DFT results

BaFeO3 (Pm-3m), AFM, alternating (111) planes by GGA-PBEsol → total magnetic moment per atom 0.0 μB per atom [lab value: BaFeO3 (cubic perovskite, Pm-3m): saturation moment per atom 0.7 μB (powder, in a saturating field, magnetisation)]
In2SeS, two-dimensional crystal, +0.5% in-plane biaxial strain by PET-OMat-S+D3(BJ) (machine-learned potential) → strain energy E_s 0.383 meV per atom, average in-plane stress (tensile positive) 0.350 N/m
Li2TaNbO6 (R-3) by r2SCAN meta-GGA → average electron effective mass 0.64 m₀
MgHgZn2 (Fm-3m), using the MgAuZn2 cell parameters by PET-OMat-S (machine-learned potential) → minimum optical phonon frequency ω_min at the Γ point (imaginary modes negative) 121.8 cm-1
RuFe2Pt (P4/mmm) by GGA-PBE (remark: not the ground state) → volume 14 Å3/atom
chalcopyrite ZnGeP2 (I-42d), +1.5% uniaxial strain along [001], other dimensions held by WC → theoretical energy gap 1.1 eV [lab value: unstrained ZnGeP2 (I-42d): band gap 2.0 eV (single crystal, absorption edge and electroreflectance)]
Ga5AlP6 (Cm) by GLLB-SC (remark: doubtful) → average electron effective mass 0.35 m₀
WSSe, two-dimensional crystal by HSE06@PBE (remark: doubtful) → electron affinity (EA) 2.9 eV
SrMgOS (R3m), at 4 GPa by GGA-PBE → volume 17 Å3/atom
rock-salt LuS (Fm-3m) by revTPSS → D(E) averaged from about 0.2 eV below to about 0.2 eV above E_F 0.409 states/eV per atom, average band velocity magnitude at E_F 9.447 10⁵ m/s
Cu by r2SCAN meta-GGA → volume 11 Å3/atom [lab value: volume 11.81 Å³/atom (diffraction)]
Li4MnCo3O8 (P2/m) by GGA-PBE → largest local magnetic moment (spin contribution) 2.515 Bohr magnetons
ZrMo2N3 (Immm) by r2SCAN meta-GGA → ΔE_f -0.8 eV per atom
Mo3S5Te, two-dimensional crystal by MS2 (remark: doubtful) → valence band maximum below the vacuum level 5.7 eV
NbTa2 (P-3m1), using the NbW2 cell parameters by revPBE (remark: doubtful) → average band velocity magnitude at E_F 4.088 10⁵ m/s
FeSi-type RuSi by GGA-PBE → volume 13 Å3/atom
Pt3In3Sn2 (Pm) by PET-OMat-S (machine-learned potential) (remark: without LO-TO splitting) → top zone-centre optical mode 168 cm-1
PbAl2ZrO6 (R32), using the BaAl2ZrO6 cell parameters by GGA-PBEsol → hole effective mass (harmonic mean over directions) 1.338 m₀
Zn5SSe3Te (Imm2), -1.5% biaxial strain in the (001) plane by Stillinger-Weber (force field) → volume 23 Å3/atom
SnSe, two-dimensional crystal, using the GeSe cell parameters by rev-vdW-DF2 → electron affinity (EA) 3.4 eV
V3Au (Pm-3n), using the V3Co cell parameters by DFT-LDA → total magnetic moment per atom 0.0 μB per atom
Ga4TeSe3 (P-3m1), P-3m1 atomic arrangement with 0% mixed pairs by HSE06@PBE → theoretical energy gap 1.2 eV
TiVSi2 (R-3m) by GGA-PBEsol → minimum optical phonon frequency ω_min at the Γ point (imaginary modes negative) 219.6 cm-1
SnSiO4 (Cmmm) by GW (G₀W₀@PBE) → theoretical lowest direct band-gap energy E_dir 3.615 eV